{"formula": "Ga3InPAs3", "sg": "R3m", "case": "uniaxial [1-100] strain of +3%", "xc": "PBEsol", "remark": "without LO-TO splitting", "top zone-centre optical mode [cm^-1]": 323}
{"formula": "PbCu2Mg3", "sg": "P4/mmm", "xc": "LDA", "remark": "without LO-TO splitting", "top zone-centre optical mode [cm^-1]": 287}
{"formula": "Cd3Hg2SSe4", "sg": "Imm2", "xc": "Stillinger-Weber (force field)", "remark": "without LO-TO splitting", "top zone-centre optical mode [cm^-1]": 355}
{"formula": "ordered In0.8Al0.2N", "sg": "Imm2", "xc": "PBEsol", "remark": "without LO-TO splitting", "top zone-centre optical mode [cm^-1]": 664}
{"formula": "VTaMgO2F8", "sg": "Cm", "xc": "r2SCAN+D3(BJ)", "remark": "without LO-TO splitting", "top zone-centre optical mode [cm^-1]": 1126}
{"formula": "Hf2GeN", "sg": "P63/mmc", "case": "+2.4% (0001) biaxial strain, out-of-plane dimension fixed", "xc": "SevenNet-l3i5 (machine-learned potential)", "remark": "without LO-TO splitting", "top zone-centre optical mode [cm^-1]": 387}
{"formula": "GeSbSe3", "sg": "R-3", "xc": "SevenNet-l3i5+D3(BJ) (machine-learned potential)", "remark": "without LO-TO splitting", "top zone-centre optical mode [cm^-1]": 288}
{"formula": "Ca4PbTe5", "sg": "I4/mmm", "xc": "r2SCAN", "remark": "without LO-TO splitting", "top zone-centre optical mode [cm^-1]": 187}
{"formula": "strontium zincate", "sg": "R-3m", "xc": "LDA", "remark": "without LO-TO splitting", "top zone-centre optical mode [cm^-1]": 775}
{"formula": "barium dioxide", "sg": "Immm", "xc": "PBEsol", "remark": "without LO-TO splitting", "top zone-centre optical mode [cm^-1]": 880, "expt.": "BaO2 (I4/mmm): highest zone-centre phonon = 843 cm⁻¹ (powder, Raman)"}
{"formula": "Sc2OSeF2", "sg": "R-3m", "case": "on the lattice of Lu2OSeF2", "xc": "PBEsol", "remark": "without LO-TO splitting", "top zone-centre optical mode [cm^-1]": 589}
{"formula": "Li4HF3", "sg": "Pm-3m", "xc": "PBEsol", "remark": "without LO-TO splitting", "top zone-centre optical mode [cm^-1]": 943}